Simulation summary

Compound	Symmetry	Case	Functional	Remark	Result	measured
Hf2IrSi2(100) slab	P4/mbm	12.4 Å film	DFT (LDA)	-	WF 4.16 eV	-
Zr3CoBi(100) slab	P21/m	13.5 Å film	r2SCAN+rVV10	-	E_surf 1.32 J/m2	-
Ti2CrZn(110) slab	P4/mmm	6.5 Å film	vdW-DF2	-	WF 3.81 eV	-
cristobalite-type GeO2	P41212	neutral Ge monovacancy, 24-atom cell	PBE0@PBE	-	theoretical largest spacing between adjacent energy levels near the Fermi level 3.596 eV; theoretical energy gap between occupied and unoccupied states 3.596 eV; cell spin magnetic moment 4 μB; maximum site-projected spin moment 0.599 μB	undoped GeO2 (rutile, P42/mnm): band gap = 4.68 eV (10 K, optical absorption)
BaAuGa2(001) slab	Cmcm	3.6 Å film	DFT (PBEsol)	-	N(E) within ~0.2 eV of EF 1.066 states/eV per atom	-
InB3N4	P3m1	-	DFT (PBEsol)	-	single-crystal elastic constant C33 613.6 GPa; single-crystal elastic constant C44 131.6 GPa; Voigt-Reuss-Hill Poisson ratio ν_VRH 0.258; longitudinal sound speed in the polycrystalline material 9.310 km/s; isotropic aggregate VS 5.316 km/s; elastic-constant Debye temperature TD 884.0 K	-
Cu4ZnAl3	Pmma	Sn at the Al position (site 1 of 3), 1 in 12	r2SCAN-L	doubtful: it includes the strain energy of another functional's geometry	ΔE_sub 1.51 eV	-
Ag2GeSbS4(110) slab	Pmn21	10.3 Å film	DFT (LDA)	-	theoretical bandgap 1.26 eV	-
Au2GaSn2	Cmc21	(010) surface, 19.4 Å film	MGGAC	-	WF 4.57 eV	-
AgHg2BSe4	I-4	Au substituting for Ag, 1 in 4	SCAN0	-	theoretical largest spacing between adjacent energy levels near the Fermi level 1.126 eV; theoretical energy gap between occupied and unoccupied states 1.126 eV	-
LiLuC2O6	R-3	Ba at the Lu position, 1 in 4	DFT (PBEsol)	-	ΔE_sub 3.43 eV	-
La3YO6	Cm	-	hybrid DFT (HSE06)	-	theoretical bandgap 5.39 eV	-
Pd5S2	P-1	neutral Pd monovacancy (4-fold site), 28-atom cell, S-rich	DFT (PBEsol)	-	E_form 0.09 eV	-
YNiGe3(100) slab	Cmmm	6.1 Å film	hybrid DFT (HSE06)	-	WF 4.34 eV	-
ordered Ga0.125Al0.875Sb	Cm	neutral O interstitial defect, 32-atom cell, from the pure elements	hybrid DFT (HSE06)	doubtful: it includes the strain energy of another functional's geometry	E_form -0.87 eV	-
CdWSe4	Pnc2	-	revTPSS	-	N(E) within ~0.4 eV of EF 0.411 states/eV per atom	-
CaSc2In3	P4/mmm	La substituting for Ca, 1 in 4	DFT (r2SCAN)	-	ΔE_sub -0.22 eV	-
Hf3InN	Cmcm	Sn substituting for In, 1 in 6	HSE12s	-	N(E) within ~0.4 eV of EF 0.388 states/eV per atom	-
Bi4Sb2SeTe8	-	neutral Se-on-Sb antisite in a sheet, 30-atom cell	r2SCAN+D3(BJ)-ATM	-	theoretical largest spacing between adjacent energy levels near the Fermi level 0.403 eV; theoretical energy gap between occupied and unoccupied states 0.000 eV	-
ZrMo3S7Te	P3m1	neutral S monovacancy (site 6 of 7), 36-atom cell, from the pure elements	r2SCAN+D3(BJ)	-	E_form 3.64 eV	-
BaAu2AgGa	I-4m2	-	DFT (r2SCAN)	-	N(E) within ~0.4 eV of EF 0.403 states/eV per atom	-
YZrB4	P6/mmm	-	DFT (PBEsol)	-	volume per atom 10.9 Å³/atom	-
FePd3Cu(001) slab	Cmcm	3.9 Å film	EAM (force field)	-	E_surf 1.70 J/m2	-
RhPtPd2Ga2(110) slab	Pmc21	10.8 Å film	DFT (LDA)	-	N(E) within ~0.2 eV of EF 0.549 states/eV per atom	-
GaAl2N2As	P3m1	Cd substituting for Al (site 3 of 4), 1 in 16	hybrid DFT (HSE06)	-	N(E) within ~0.4 eV of EF 0.053 states/eV per atom	-
BaRh2Zn	R-3m	Ag at the Rh position, 25% Ag	DFT (PBEsol)	-	N(E) within ~0.4 eV of EF 0.599 states/eV per atom	-
Zr4C2TeSe(11-20) slab	P-6m2	6.9 Å film	DFT (PBEsol)	-	E_surf 2.01 J/m2	-
HfTiPt2Se8	C2	free-standing 2D crystal, 2 layers	HISS	-	theoretical lowest direct bandgap 1.609 eV	-
As4O2SeS3	Cm	-	SOGGA	-	effective mass of electrons 0.52 m₀	-
Ag4SnSe5	I4/m	-	DFT (PBEsol)	-	ΔHf -0.14 eV/atom	-
RbCaH2F	P4/mmm	-	vdW-DF3-opt2	-	theoretical largest spacing between adjacent energy levels near the Fermi level 2.998 eV; theoretical energy gap between occupied and unoccupied states 2.998 eV	-
Cs2CdAsH(100) slab	P21/m	14.5 Å film	N12-SX	-	electron affinity 1.00 eV	-